crystal & symmetry & system & theory & remark & result & expt. \\
\hline
Na2ZrAs2 & P-3m1 & - & TPSS & - & E$_{form}$ -0.6 eV atom⁻¹ & - \\
Co$_3$RhRu$_2$Ta$_2$ & No. 12 & - & LDA & - & density of electronic states g(E) within roughly 0.2 eV on either side of the Fermi level 0.983 states/eV per atom & - \\
ordered GaTe$_{0.5}$S$_{0.5}$ & No. 186 & under biaxial strain of +0.8% in the (0001) plane & r2SCAN+D3(BJ) & - & energy difference ΔE with respect to the unstrained lattice 1.135 meV atom⁻¹; mean biaxial stress (tension positive) 0.865 GPa & - \\
CuMoTi & No. 129 & - & TASK & - & density of electronic states g(E) within roughly 0.2 eV on either side of the Fermi level 0.458 states/eV per atom & - \\
Cu3Au-type PtMn$_3$ & - & - & r²SCAN & - & cell volume per atom 15 Å^3/atom & volume = 14.08 Å³/atom (diffraction) \\
Sc$_2$Sr$_2$O$_5$ & No. 123 & - & r2SCAN+D3(BJ) & - & E$_{form}$ -3.5 eV atom⁻¹ & - \\
Zn$_5$Mg$_2$STe$_6$ & No. 160 & same cell size and shape as Cd$_2$Zn$_5$STe$_6$ & r²SCAN & - & calculated band gap E$_g$ 1.1 eV & - \\
GaAl$_2$InBAs$_5$ & No. 8 & - & HSE & - & mean bond length at the B site for 4-fold coordination 2.183 Å; mean bond length at the Ga site for 4-fold coordination 2.460 Å & - \\
Ga$_2$B$_2$N$_3$As & No. 8 & - & PET-OMat-S (machine-learned potential) & without LO-TO splitting & highest Γ-point phonon frequency 896 1/cm & - \\
ZnHg$_2$PbTe$_4$ & No. 156 & - & PET-OMat-S+D3(BJ) (machine-learned potential) & without LO-TO splitting & highest Γ-point phonon frequency 170 1/cm & - \\
MoCa$_3$O$_6$ & No. 148 & - & HSE & - & cell volume per atom 14 Å^3/atom & - \\
rutile MoO2 & P42/mnm & +2.4% shear strain between [110] and [001] & GGA-PBEsol & without LO-TO splitting & highest Γ-point phonon frequency 619 1/cm & MoO2 (monoclinic, P21/c): highest zone-centre phonon = 740 cm⁻¹ (film, Raman spectroscopy) \\
ZnSbAs & P3m1 & - & HSE & - & calculated band gap E$_g$ 0.0 eV & - \\
Pd$_2$ZrY & No. 38 & - & GGA-PBEsol & - & cell volume per atom 20 Å^3/atom & - \\
VNbF$_6$ & No. 139 & under biaxial strain of +4.5% in the (001) plane & WC & - & magnetic moment per atom 0.0 μ_B/atom & - \\
SrHOBr & No. 186 & - & rMGGAC & - & calculated lowest direct bandgap 5.777 eV & - \\
Cd$_3$Sr$_2$O$_5$ & No. 65 & - & r2SCAN+rVV10 & - & density of electronic states g(E) within roughly 0.2 eV on either side of the Fermi level 0.100 states/eV per atom & - \\
SnMnCd & No. 129 & - & PBEsol+DMFT & not the ground state & long-time d-shell moment in the paramagnet (maximum over sites) 4.262 Bohr magnetons; largest instantaneous d-shell magnetic moment 4.354 Bohr magnetons & - \\
TlNa$_2$KBrCl$_3$ & No. 6 & under biaxial strain of -3% in the (001) plane & CAM-B3LYP & - & calculated lowest direct bandgap 7.350 eV; energy difference ΔE with respect to the unstrained lattice 5.266 meV atom⁻¹; mean biaxial stress (tension positive) -1.016 GPa & - \\
GeO$_2$ & No. 14 & - & r²SCAN & - & E$_{form}$ -1.7 eV atom⁻¹ & GeO2 (hexagonal, P3121): formation enthalpy = -557.82 kJ/mol, or -1.9271 eV/atom (298 K) \\
As2SnSe5 & P1 & - & r2SCAN+D3(BJ) & - & calculated lowest direct bandgap 1.640 eV & - \\
ordered BaSe$_{0.25}$S$_{0.5}$Te$_{0.25}$ & No. 47 & - & N12 & - & calculated band gap E$_g$ 1.9 eV & - \\
Ga$_4$NP$_2$Sb & No. 156 & +2% [1-100] uniaxial strain & r²SCAN & - & cell volume per atom 20 Å^3/atom & - \\
MgBaO$_2$ & No. 62 & - & GGA-PBEsol & - & calculated band gap E$_g$ 3.2 eV & - \\